DFT results

Within MACE-MPA-0 (machine-learned potential), NiO (nickel oxide) (space group P4<sub>2</sub>/mmc) is found to have an elastic constant C44 of 19.31 GPa, a Poisson's ratio (Hill average) of 0.351, a longitudinal speed of sound in a polycrystal of 4.580 km/s, a transverse speed of sound in a polycrystal of 2.192 km/s and an elastic Debye temperature of 330.0 K. In experiments on NiO (Fm-3m), the longitudinal speed of sound is 6.58 km/s (298 K) and the transverse speed of sound is 3.68 km/s (293 K). In experiments on NiO (NaCl structure, Fm-3m), the Debye temperature is 595 K (calorimetric). In experiments on NiO (R-3m), the Poisson's ratio is 0.28 (single crystal, 298 K, Voigt-Reuss-Hill average of measured pseudocubic elastic constants).